Simulation summary

crystal & space group & case & measured & theory & atomic volume [Å3/atom] \\
\hline
Al2Cu2Nb2NiRh & P-4m2 & - & - & SG4 & 13.8 \\
Br5K2MoO & I4mm & - & - & DFT (r2SCAN) & 30.6 \\
titanium(II) sulfide & I41md & - & TiS (R-3m): volume = 14.86 Å³/atom (diffraction) & BLYP & 15.9 \\
α-silver gallium oxide & - & pressure: 10 GPa & AgGaO2 (Pna21) at ambient pressure: volume = 13.59 Å³/atom (293 K, diffraction) & DFT (r2SCAN) & 11.4 \\
AlTaTiW & P4mm & - & - & DFT (r2SCAN) & 16.4 \\
CrRbS2 & R3m & under biaxial strain of +2% in the (10-10) plane & - & DFT (r2SCAN) & 22.3 \\
Cl6Cu2Sn & R-3 & - & - & rVV10 & 23.4 \\
Ga4PtRu2 & I4/mmm & - & - & HISS+SOC & 14.9 \\
KSe2Tl & I4/mcm & - & - & DFT-LDA & 27.0 \\
CsF6GaSn & P1 & - & - & PET-MAD-S 1.6+D3(BJ) (machine-learned potential) & 17.7 \\
As4BePbSnZn & I-4 & - & - & DFT (r2SCAN) & 24.3 \\
Al5PAs3Sb & Imm2 & - & - & DFT (r2SCAN) & 23.6 \\